Calculated properties

Formula; Space group; System; Functional; Remark; Result; measured
GaS; -; 2D sheet; DFT (PBE); -; ionisation energy 6.27 eV; -
Be2RuPt; P4/mmm; at 4 GPa; CHGNet 0.3.0 (machine-learned potential); without LO-TO splitting; highest-frequency Γ mode without LO–TO splitting 424 cm^-1; -
Ti4SiAl3; Cmmm; -; DFT (PBEsol); -; ΔHf -0.48 eV/atom; -
GeSn2N4; P2_1/m, no. 11; -2% uniaxial deformation along [001]; DFT (PBEsol); -; "largest N–ligand distance in the first coordination shell 2.056 angstrom; mean lateral strain ε_lat 0.683 %"; -
Pb2MgS2Se; P-3m1, no. 164; -; RPBE; -; conduction-band effective mass 0.27 m0; -
CoNi2RhAl4; Fmm2; -; PET-OMat-S (machine-learned potential); -; bulk modulus 166 GPa; -
Ag5In; Pmm2, no. 25; -; PET-OMat-S (machine-learned potential); -; "polycrystalline shear modulus in the Voigt-Reuss-Hill approximation 19.98 GPa; VRH-averaged elastic modulus E 55.10 GPa; Poisson's ratio (Hill) 0.379; polycrystalline longitudinal sound velocity 3.264 km s⁻¹; S-wave velocity of the polycrystalline material 1.442 km s⁻¹; Debye characteristic temperature from elastic data 182.1 K"; -
cubic perovskite CsSnF3; -; -; DFT (PBEsol); -; ΔHf -2.45 eV/atom; -
Ta2Nb2CN3; P4/mmm; at 2 GPa; DFT (PBE); -; electronic density of states near the Fermi level (within about 0.2 eV) 0.475 states/eV per atom; -
InGaAlAs3; Imm2, no. 44; -; PET-OMAD-S (machine-learned potential); -; volume per atom 24.5 Å^3/atom; -
In2GaAs3; P3m1; P3m1 order with 17% unlike pairs; PBE0; doubtful: it includes the strain energy of another functional's geometry; relative energy vs. the P3m1 ordering with 33% heteroatomic pairs -2.351 meV per atom; -
In3GaSe3S; -; 2D sheet, both in-plane lattice constants changed by +1.2%; DFT (PBE); doubtful; electron affinity 4.55 eV; -
InGa3Se3S; P3m1; -1% biaxial strain in the (0001) plane; PET-OMat-S+D3(BJ) (machine-learned potential); without LO-TO splitting; highest-frequency Γ mode without LO–TO splitting 316 cm^-1; -
CsGaCuAs2; P-4m2; -; DFT (LDA); -; ΔHf -0.19 eV/atom; -
Al7N2P3As2; Imm2, no. 44; +2% uniaxial deformation along [001]; DFT (PBEsol); -; volume per atom 17.6 Å^3/atom; -
gamma-GaSe; -; -; DFT (LDA); -; ΔHf -0.57 eV/atom; GaSe (P-6m2): formation enthalpy -0.824 eV/atom (298 K)
ScGaN2; P4/mmm, no. 123; -1.6% uniaxial deformation along [100]; hybrid DFT (HSE06); -; calculated minimum direct band gap 1.404 eV; -
Ni2AsBr; P3m1, no. 156; at p = 4 GPa; DFT (LDA); -; "Fermi-level density of states 1.296 states/eV per atom; Fermi-surface average of vF 1.792 10⁵ m/s; spin polarization near EF -12.49 %; largest atomic spin magnetic moment 0.436 μ_B"; -
monoclinic CoSb2; P21/c; +2.4% uniaxial strain along [100], other dimensions held; SevenNet-0 (machine-learned potential); -; "total energy per atom referenced to zero strain 4.965 meV per atom; uniaxial stress (tension positive) 3.135 GPa"; -
MoW3O8; -; 2D sheet; LAK; -; hole effective mass mh* harmonically averaged over directions 0.793 m0; -
Ge2STe; Cm, no. 8; +1.2% uniaxial deformation along [100]; DFT (PBEsol); -; volume per atom 22.8 Å^3/atom; -
TaFeGe; P-62m; on the lattice of CrFeGe; DFT (r2SCAN); -; "electronic density of states near the Fermi level (within about 0.2 eV) 0.325 states/eV per atom; spin polarization near EF 28.16 %; largest atomic spin magnetic moment 1.458 μ_B"; -
tetragonal CsO2; -; at p = 2 GPa; revPBE; -; "electronic density of states near the Fermi level (within about 0.2 eV) 2.284 states/eV per atom; Fermi-surface average of vF 0.817 10⁵ m/s; Drude plasma energy ħω_p averaged over directions 1.641 eV; basal-plane Drude plasma energy ħω_p 1.254 eV; ħω_p,c 2.220 eV; (ρλ)_avg over directions 14.71 10⁻¹⁶ Ω m²"; -
GeSiO4; C2, no. 5; -1.5% uniaxial deformation along [001]; DFT (PBE); -; volume per atom 15.8 Å^3/atom; -
MnP-type FeAs; Pnma; -1.5% biaxial strain in the (001) plane; PET-OMat-S (machine-learned potential); -; "total energy per atom referenced to zero strain 5.943 meV per atom; direction-averaged in-plane stress σip (positive for tension) -4.862 GPa"; -
TiSi; Cmmm, no. 65; -3% uniaxial deformation along [001]; PET-OMAD-S (machine-learned potential); -; lowest optical phonon frequency at Γ (imaginary shown as negative) 196.2 cm^-1; -
Li3AuO2; R-3c, no. 167; -; DFT (PBE); -; volume per atom 12.0 Å^3/atom; -
ThCr2Si2-type BaRh2As2; I4/mmm; -; AM05; -; volume per atom 20.7 Å^3/atom; -
Fe5Co2Pt3; P4/mmm, no. 123; in the Fe5Co2Ni3 lattice; DFT (PBE); -; "⟨dNN⟩ 2.447 angstrom; Pt-site bond length averaged over the 12 nearest neighbours 2.580 angstrom"; -
NaLaZr2O6; P4/mmm, no. 123; -; SevenNet-0 (machine-learned potential); -; bulk modulus 162 GPa; -
ZnGeN2; R3m; -; PET-OMat-S (machine-learned potential); -; "elastic constant C44 68.91 GPa; Poisson's ratio (Hill) 0.268; polycrystalline longitudinal sound velocity 6.531 km s⁻¹; S-wave velocity of the polycrystalline material 3.679 km s⁻¹; Debye characteristic temperature from elastic data 533.0 K"; -
Zn3SSe2; I-4m2; -1% uniaxial strain along [001]; DFT (PBEsol); -; volume per atom 21.3 Å^3/atom; -